DFT results

We ran MS0 on rhombohedral BaSiF6 in R-3m, no. 166 (+2% uniaxial strain along [0001]) and found that its mean atomic volume is 13 Å3/atom. As measured, unstrained BaSiF6 (R-3m) has a volume of 13.08 Å³/atom (diffraction).
We ran DFT-PBEsol on trigonal Pt9Cd2In in P-3m1, no. 164 and found that its mean atomic volume is 16 Å3/atom.
When ZrSi2O6 in P-31m is calculated with DFT-PBEsol, the mean atomic volume is 9 Å3/atom.
When rhombohedral ordered Cd0.25Hg0.75Te in R3m, no. 160 (at 1.5 GPa) is calculated with PET-MAD-S 1.6 (machine-learned potential), the mean atomic volume is 34 Å3/atom.
When hexagonal Na3Ca3AsSb2 in P-62m, no. 189 is calculated with DFT (r2SCAN), the mean atomic volume is 27 Å3/atom.
When rhombohedral Sc3SbSe2Te4 in R3m, no. 160 is calculated with r2SCAN+D3(BJ), the mean atomic volume is 29 Å3/atom.
When orthorhombic K2Li4BiSb in Pmm2, no. 25 (-1.5% uniaxial strain along [001]) is calculated with DFT-PBEsol, the mean atomic volume is 27 Å3/atom.
When cubic Mg2GeS4 in Fd-3m, no. 227 is calculated with rSCAN, the mean atomic volume is 19 Å3/atom.
When triclinic MgBiSbF12 in P1, no. 1 (-1.5% biaxial strain in the (001) plane) is calculated with rVV10, the mean atomic volume is 13 Å3/atom.
When triclinic ordered Al0.5Ga1.5Te3 in P1, no. 1 is calculated with SevenNet-0 (machine-learned potential), the mean atomic volume is 33 Å3/atom.
When InBN2 in P-4m2 is calculated with PET-MAD-S 1.6 (machine-learned potential), the mean atomic volume is 10 Å3/atom.
We ran DFT-PBEsol on cubic SiC2N4 in Pn-3m, no. 224 (at 1 GPa) and found that its mean atomic volume is 21 Å3/atom.
We ran hybrid DFT (HSE06) on monoclinic RbNaMgO2 in C2/c, no. 15 (+1.5% biaxial strain in the (001) plane) and found that its mean atomic volume is 16 Å3/atom.
When tetragonal CdSnSe2 in P4/mmm, no. 123 is calculated with DFT (r2SCAN), the mean atomic volume is 25 Å3/atom.
We ran SevenNet-l3i5 (machine-learned potential) on SrZn4Pd in P-6m2 and found that its mean atomic volume is 19 Å3/atom.
When monoclinic NiW3B4 in Cm, no. 8 is calculated with hybrid DFT (HSE06), the mean atomic volume is 10 Å3/atom.